{"compound": "tetragonal BaGa6", "space_group": "P4/mmm", "method": "LDA", "density of electronic states g(E) within roughly 0.2 eV on either side of the Fermi level [states/eV per atom]": 0.420}
{"compound": "rhombohedral In2Al3N4Sb", "space_group": "R3m", "method": "HSE", "density of electronic states g(E) within roughly 0.2 eV on either side of the Fermi level [states/eV per atom]": 0.075}
{"compound": "orthorhombic Mo2N", "space_group": "Pmmn", "method": "mBEEF", "density of electronic states g(E) within roughly 0.2 eV on either side of the Fermi level [states/eV per atom]": 0.342}
{"compound": "orthorhombic LuScGe2", "space_group": "Amm2", "method": "GGA-PBEsol", "density of electronic states g(E) within roughly 0.2 eV on either side of the Fermi level [states/eV per atom]": 0.469, "⟨vF⟩ [10⁵ m/s]": 4.867, "Voigt–Reuss–Hill shear modulus [GPa]": 60.55, "E_Hill [GPa]": 149.9, "direction-averaged Drude plasma frequency [eV]": 3.987, "(ρλ)_avg over directions [10⁻¹⁶ Ω m²]": 16.14}
{"compound": "hexagonal Os2N", "space_group": "P6_3/mmc", "method": "HSE", "density of electronic states g(E) within roughly 0.2 eV on either side of the Fermi level [states/eV per atom]": 0.566}
{"compound": "Mn2AlB2 MAB phase", "system": "-1% strain applied along the [100] axis", "method": "r2SCAN+rVV10", "density of electronic states g(E) within roughly 0.2 eV on either side of the Fermi level [states/eV per atom]": 0.314, "near-EF spin polarization [%]": 68.32, "largest local magnetic moment (spin contribution) [Bohr magnetons]": 0.535, "energy difference ΔE with respect to the unstrained lattice [meV per atom]": 1.074, "uniaxial stress (tension positive) [GPa]": -3.892, "measured": "unstrained Mn2AlB2 (Cmmm): ordered moment = 0.71 μB (for Mn, 1.6 K, neutron powder diffraction)"}
{"compound": "Ta2Al3", "space_group": "C2/m", "system": "on the lattice of V2Al3", "method": "r²SCAN", "density of electronic states g(E) within roughly 0.2 eV on either side of the Fermi level [states/eV per atom]": 0.363, "direction-averaged Drude plasma frequency [eV]": 4.353, "(ρλ)_avg over directions [10⁻¹⁶ Ω m²]": 15.00}
{"compound": "tetragonal Hf3Co2Cu", "space_group": "P4/mmm", "method": "optB86b-vdW", "density of electronic states g(E) within roughly 0.2 eV on either side of the Fermi level [states/eV per atom]": 0.859}
{"compound": "Cu3In", "space_group": "I4/mmm", "method": "TM", "density of electronic states g(E) within roughly 0.2 eV on either side of the Fermi level [states/eV per atom]": 0.274, "⟨vF⟩ [10⁵ m/s]": 12.21}
{"compound": "HfAg3S4", "space_group": "P-43m", "method": "r²SCAN", "density of electronic states g(E) within roughly 0.2 eV on either side of the Fermi level [states/eV per atom]": 0.763}
{"compound": "orthorhombic La2Ag3AuSi4", "space_group": "C222", "system": "P = 3 GPa", "method": "HSE12", "density of electronic states g(E) within roughly 0.2 eV on either side of the Fermi level [states/eV per atom]": 0.180}
{"compound": "tetragonal CaLa2SnO", "space_group": "P4/mmm", "method": "vdW-DF3-opt2", "density of electronic states g(E) within roughly 0.2 eV on either side of the Fermi level [states/eV per atom]": 0.838}